Calculated properties

formula & space group & system & method & remark & result & measured \\
\hline
TaW$_2$MoAs$_4$ & Pmm2 & - & r2SCAN & - & density 11.91 g/cm^3; average nearest-neighbour interatomic distance 2.560 angstrom; cell parameter a 3.355 angstrom; unit-cell edge length b 6.733 angstrom; length of lattice vector c 5.826 angstrom; average of the 6 shortest interatomic distances from the As site 2.568 angstrom & - \\
YBiO$_4$ & P2/c & - & PBEsol & - & θ$_D$ from elastic constants 347.6 K & - \\
cubic Hf3N4 & I-43d & +3% uniaxial strain along [110] & r2SCAN & without LO-TO splitting & highest optical phonon frequency at Γ 702 cm-1 & - \\
Zn2CdSe3 & Cmc21 & - & optB86b-vdW & doubtful: it includes the strain energy of another functional's geometry & E$_{mix}$ (ref. CdSe and ZnSe, both P63mc) 1.316 meV per atom & - \\
ordered In$_{0.875}$Al$_{0.125}$P & F-43m & - & r2SCAN & - & hole effective mass (harmonic mean over directions) 0.207 m_0 & - \\
Na$_3$SH & Pm-3m & - & PBEsol & - & elastic stiffness constant C$_{44}$ 21.43 GPa; Poisson's ratio ν$_H$ in the Hill approximation 0.193; longitudinal wave velocity of the polycrystalline aggregate 5.555 km/s; polycrystalline transverse sound velocity 3.427 km/s; θ$_D$ from elastic constants 439.6 K & - \\
NaK$_2$P & Fm-3m & - & LDA & - & heat of formation -0.17 eV/atom & - \\
η-Mn3N2 & I4/mmm & - & PBEsol & - & N(E) within ~0.4 eV of E$_F$ 0.640 states/eV per atom; max. atomic spin moment m$_s$ 2.446 μ_B & ordered moment 3.4 μB (for Mn, 11 K, neutron powder diffraction) \\
Al4NP2As & P-4m2 & - & LAK & - & calculated smallest valence-to-conduction band gap at the same k-point 1.593 eV & - \\
ordered TiSSe$_{0.5}$Te$_{0.5}$ & P3m1 & - & rVV10 & - & N(E) within ~0.2 eV of E$_F$ 0.454 states/eV per atom; Voigt–Reuss–Hill shear modulus 22.81 GPa; polycrystalline Young's modulus (Hill) 57.16 GPa; elastic stiffness constant C$_{11}$ 106.6 GPa; elastic stiffness constant C$_{12}$ 27.74 GPa; elastic stiffness constant C$_{13}$ 14.90 GPa & - \\
Ta$_2$V$_3$ & Fmmm & P = 8 GPa & r2SCAN & - & longest Ta bond length in the first coordination shell 3.305 angstrom; dilatation ΔV/V -3.774 % & - \\
Co2Ir & P-6m2 & - & optB88-vdW & not the ground state & net magnetic moment μ 1.09 μB/atom & - \\
Hg$_6$ZnS$_2$Se$_5$ & R3m & +1.12% [0001]/[1-100] shear strain & PBEsol & - & frequency of the lowest Γ-point optical mode (negative values denote imaginary frequencies) 14.33 cm-1 & - \\
Li$_2$AlBS$_4$ & I-4 & - & PBEsol & - & elastic stiffness constant C$_{13}$ 51.28 GPa; elastic stiffness constant C$_{33}$ 69.75 GPa; elastic stiffness constant C$_{44}$ 42.95 GPa; Poisson's ratio ν$_H$ in the Hill approximation 0.301; longitudinal wave velocity of the polycrystalline aggregate 6.534 km/s; polycrystalline transverse sound velocity 3.487 km/s & - \\
HfScB$_4$ & P6/mmm & 1/1 superlattice & RPA@r²SCAN & - & heat of formation -0.96 eV/atom & - \\
ordered In$_{0.4}$Al$_{0.6}$P$_{0.8}$Sb$_{0.2}$ & R3m & - & HSE06 & - & calculated band gap 1.26 eV & - \\